[GW (G0W0@PBE)] GaP, +1.2% (001) biaxial strain: calculated band gap = 1.86 eV [experimental value: unstrained GaP (F-43m): band gap 2.26 eV (300 K)]
[PBEsol] Sn₄Ni₄Ti₃Zr (P4̄3m): polycrystalline P-wave velocity = 5.588 km s⁻¹, S-wave velocity of the polycrystalline material = 3.142 km s⁻¹, Debye temperature from elastic constants = 402.2 K
[PBEsol] Mo2CAl (P-6m2): lowest Γ-point phonon frequency excluding acoustic modes (imaginary reported as negative) = 184.6 cm-1, e-ph resistivity at 300 K (I ∥ ab) = 18.80 uOhm cm, phonon resistivity ρph parallel to c at T = 300 K = 88.20 uOhm cm, electron-phonon coupling parameter = 0.486, electronic mean free path at T = 300 K = 4.674 nm
[PET-OMat-S+D3(BJ) (machine-learned potential)] tetragonal BaO2 (I4/mmm), at 5 GPa: direction-averaged lattice contribution to the thermal conductivity at 300 K = 6.103 W/m-K, lattice thermal conductivity κ⊥ (normal to c) at 300 K = 6.478 W/m-K, c-axis lattice thermal conductivity at 300 K = 5.355 W/m-K, κl,avg (300 K, no isotope scattering) = 6.125 W/m-K
[AM05] hcp Y (P6₃/mmc), +1.5% (0001) biaxial strain: atomic volume = 32.3 Å³/atom [experimental value: unstrained Y (P63/mmc): volume 33.01 Å³/atom (diffraction)]
[PET-OMAD-S (machine-learned potential)] SnSi7 (P-4m2): C44 = 47.94 GPa, isotropic Poisson ratio (VRH) = 0.284, HV (empirical estimate) = 6.011 GPa, polycrystalline P-wave velocity = 6.598 km s⁻¹, S-wave velocity of the polycrystalline material = 3.623 km s⁻¹, Debye temperature from elastic constants = 431.9 K
[PBEsol] hexagonal La2O2S (P-3m1): shear modulus (VRH average) = 53.44 GPa, Young's modulus (Voigt–Reuss–Hill average) = 137.6 GPa, C11 = 174.7 GPa, C12 = 81.85 GPa, C13 = 73.18 GPa
[PET-OMat-S (machine-learned potential)] Ti₂RuC₂N (P3̄m1): shear modulus (VRH average) = 123.1 GPa, Young's modulus (Voigt–Reuss–Hill average) = 320.8 GPa, C11 = 417.9 GPa, C12 = 217.2 GPa, C13 = 198.7 GPa, C33 = 385.6 GPa
[PBEsol] fcc Li: isotropic Poisson ratio (VRH) = 0.320 [experimental value: Li (Im-3m): Poisson's ratio 0.35 (298 K, Hill average of elastic constants measured by nanoindentation)]
[PBEsol] HfSiS (P4/nmm): bulk modulus = 149 GPa
[PBEsol] fluorite-type BaCl₂: atomic volume = 31.7 Å³/atom [experimental value: volume 32.95 Å³/atom (diffraction)]
[PET-OMAD-S (machine-learned potential)] B3 ZnO: bulk modulus = 143 GPa [experimental value: ZnO (wurtzite, P63mc): bulk modulus 142.6 GPa]
[PBE] ZrLi₂N₂ (P3̄m1), ε_biax = +1.6% in the (0001) plane, all other strains zero: conduction-band effective mass = 0.80 m0
[PBEsol] B1 ZrN: density = 7.410 g/cc, mean NN distance = 2.276 Å, unit cell dimension a = 4.552 Å, average bond length from N to its 6 closest atoms = 2.276 Å [experimental value: density 7.32 g/cm³ (theoretical density), a = 4.56 Å (cubic, 298 K)]
[PBEsol] BiCa₂ (I4/mmm): shear modulus (VRH average) = 24.51 GPa, Young's modulus (Voigt–Reuss–Hill average) = 59.32 GPa, C11 = 60.46 GPa, C12 = 17.63 GPa, C13 = 16.86 GPa, C33 = 87.06 GPa
[MACE-MPA-0 (machine-learned potential)] Ga₂Zn₃ (R3̄m): formation energy = 0.07 eV per atom
[LDA] AlGa₂PAs₂ (I4̄m2): calculated minimum direct band gap = 1.128 eV
[GW (G0W0@PBEsol)] cubic TaKO₃, -3.6% (001) biaxial strain: calculated band gap = 3.51 eV [experimental value: TaKO3 (Pm-3m): band gap 3.5 eV (n-type)]
[PET-MAD-S 1.6 (machine-learned potential)] Mg₂GeO₄ (Fd3̄m), +1.5% (001) biaxial strain: atomic volume = 10.2 Å³/atom [experimental value: unstrained Mg2GeO4 (Fd-3m): volume 10.01 Å³/atom (diffraction)]
[MACE-MPA-0 (machine-learned potential)] shandite-type Sn₂Ni₃S₂, uniaxial strain ε = +2.4% along [0001]: strain energy = 2.888 meV atom⁻¹, tension-positive uniaxial stress = 2.273 GPa
[LDA] SnH₂ (I4/mmm): bulk modulus = 56 GPa
[LDA] B₃N₂P (I4̄m2), in the B₃N₂As lattice: calculated minimum direct band gap = 1.682 eV
[optB88-vdW] B1 HfN, +3% (001) biaxial strain: N(E) within ~0.2 eV of EF = 0.319 states/eV per atom, average electron speed at the Fermi level = 10.37 10⁵ m/s, intraband plasma frequency ωp (isotropic average) = 8.810 eV, ħω_p,ab = 8.674 eV, c-axis unscreened plasma energy = 9.075 eV, (ρλ)_avg over directions = 6.947 10⁻¹⁶ Ω m² [experimental value: HfN (Fm-3m): plasma energy 7.3 eV (film, 295 K, Drude-Lorentz fit to published optical spectra)]
[LDA] ZnLa (Pm3̄m), at 4 GPa: atomic volume = 22.7 Å³/atom [experimental value: ZnLa (Pm-3m) at ambient pressure: volume 26.37 Å³/atom (diffraction)]
[MACE-MPA-0 (machine-learned potential)] Ru₂LaSi₂ (I4/mmm): atomic volume = 18.0 Å³/atom
[PBE+D3(BJ)] 2H-SnS₂ (P3̄m1), +1% (0001) biaxial strain: orientationally averaged effective hole mass (harmonic average) = 0.461 m0, shear modulus (VRH average) = 23.11 GPa, Young's modulus (Voigt–Reuss–Hill average) = 56.86 GPa, C11 = 119.2 GPa, C12 = 30.64 GPa
[PBEsol] WRuSi (F-43m): density = 10.82 g/cc, mean NN distance = 2.499 Å, unit cell dimension a = 5.770 Å, average distance from the W site to its 4 nearest neighbors = 2.499 Å
[PBEsol] Ti₂TaB₆ (R3̄m): polycrystalline P-wave velocity = 9.296 km s⁻¹, S-wave velocity of the polycrystalline material = 5.969 km s⁻¹, Debye temperature from elastic constants = 952.8 K
[PBEsol] NbTaC₂ (P4/mmm): formation energy = -0.66 eV per atom
[PBE] AlScN₂ (R3m): formation energy = -1.36 eV per atom
[PBEsol+D3(BJ)] defect chalcopyrite HgAl2Se4 (I-4): calculated minimum direct band gap = 1.732 eV
[PBEsol] zinc-blende InP (F-43m), +2% uniaxial strain along [111]: atomic volume = 25.6 Å³/atom [experimental value: unstrained InP (F-43m): volume 25.03 Å³/atom (diffraction)]